Computed values

* α-Ta2C: SCAN+rVV10 average volume per atom 13.6 Å3/atom; vs lab value: volume 13.77 Å³/atom (293 K, diffraction)
* LaTiSi (P4/nmm): LAK average volume per atom 23.7 Å3/atom